First-principles data

ordered Zr0.5Ti0.5Ge (space group R-3m), ε_[0001] = -0.8%, uniaxial | PET-MAD-S 1.6 (machine-learned potential) | V/N 18.7 Å^3/atom
Pt4 Si4 Ti1 Zr3 (space group Pm) | GGA-PBEsol | V/N 15.7 Å^3/atom
Cd3 Se1 Te2 (space group P3m1), ε_[0001] = -1.2%, uniaxial | GGA-PBEsol | V/N 32.1 Å^3/atom
cubic BaZrO3 (space group Pm-3m) | GGA-PBEsol | V/N 14.7 Å^3/atom; vs observed: volume = 14.73 Å³/atom (diffraction)
Ge1 O4 Ti1 (space group Cmmm) | r²SCAN | V/N 10.0 Å^3/atom
ordered Hf0.25Ti0.75O2 (space group C2/m), ε_[010] = -3%, uniaxial | GFN1-xTB (tight binding) | V/N 9.6 Å^3/atom
C1 Ge1 Si6 (space group Pm) | GGA-PBEsol | V/N 17.6 Å^3/atom
Ca2ZrTaO6 (space group P4/mmm) | r²SCAN | V/N 13.3 Å^3/atom
C9 Si3 Sn4 (space group P3m1), +1.6% (0001) biaxial strain | rVV10 | V/N 13.7 Å^3/atom
SiGe (space group P3m1), +2.4% uniaxial strain along [11-20] | SCAN | V/N 21.6 Å^3/atom
Bi1 Hg6 P1 (space group P-6m2) | PBE+D3(BJ) | V/N 23.9 Å^3/atom
Mo1 Nb1 Se8 W2 (space group P-6m2), -1.5% (0001) biaxial strain | GFN1-xTB (tight binding) | V/N 18.3 Å^3/atom
SnSi4Ge5 (space group I-4m2), +1% uniaxial strain along [001] | PET-OMAD-S (machine-learned potential) | V/N 22.6 Å^3/atom
PbSi4C7 (space group P-6) | GFN1-xTB (tight binding) | V/N 14.6 Å^3/atom
C1 Ge3 Pb1 Si3 (space group R3m), under 1.5 GPa | r²SCAN | V/N 19.7 Å^3/atom
Zr2InC MAX phase, ε_[0001] = -2%, uniaxial | GGA-PBEsol | V/N 17.7 Å^3/atom